DFT results

crystal; symmetry; case; method; remark; result; lab value
BaSrRu2O6; P4/mmm; (001)-plane biaxial strain: -4.5%; DFT-LDA; doubtful; largest on-site spin moment 0.002 μ_B; -
LiGdSe2; R-3m; -; GGA-PBEsol; -; largest on-site spin moment 6.901 μ_B; -
GaFeO3; R-3; -3% axial strain in the [1-100] direction; GGA-PBEsol; -; "largest on-site spin moment 3.845 μ_B; strain energy 6.964 meV per atom; uniaxial stress (tension positive) -7.405 GPa"; unstrained GaFeO3 (Pna21): ordered moment = 4.5 μB (for Fe, Fe2 site)
EuPd2PAs; P4mm; -; GGA-PBE; -; largest on-site spin moment 6.498 μ_B; -
LiMn3O4; C2/m; -; r²SCAN; -; largest on-site spin moment 4.450 μ_B; -
RbCoZn3F9; P1; -; r²SCAN; -; largest on-site spin moment 2.770 μ_B; -
alpha-ferrous sulfate; Cmcm; ferromagnetic (010) planes stacked antiferromagnetically; GGA-PBE; -; "largest on-site spin moment 3.309 μ_B; energy difference E − E(FM start) -16.56 meV per Fe atom"; FeSO4 (CrVO4 type, Cmcm): ordered moment = 4.1 μB (for Fe)
NaBaCrF6; P-31c; -; r²SCAN; -; largest on-site spin moment 2.870 μ_B; -
kutnahorite (CaMnC2O6); -; -; GGA-PBEsol; -; largest on-site spin moment 4.382 μ_B; -
B2 iron monoaluminide; -; -; HSEsol; -; largest on-site spin moment 0.985 μ_B; ordered moment = 0 μB (for Fe)
H12CuSiN2O6; P-1; -; HSE; -; largest on-site spin moment 0.704 μ_B; -
Rb2Mn2Sb2O7; Imm2; -; r²SCAN; -; largest on-site spin moment 3.740 μ_B; -
rutile manganese(II) fluoride; -; +3.6% biaxial strain parallel to (001), zero out-of-plane strain; PBE+U; not the ground state; largest on-site spin moment 4.516 μ_B; unstrained MnF2 (P42/mnm): ordered moment = 5.12 μB (for Mn, neutron powder diffraction)
manganese(II) chloride; C2/m; -3.6% biaxial strain parallel to (001), zero out-of-plane strain; DFT-LDA; -; largest on-site spin moment 4.415 μ_B; -
chromium(III) oxychloride; -; atomically thin sheet, both in-plane lattice constants changed by +2.4%; RPBE+U; -; "largest on-site spin moment 3.038 μ_B; strain energy 11.18 meV per atom; average in-plane stress (tensile positive) 3.450 N/m"; -
Ruddlesden–Popper potassium tetrafluoronickelate(II); -; -; PBE0; -; largest on-site spin moment 1.774 μ_B; ordered moment = 2 μB (K2NiF4 type, for Ni)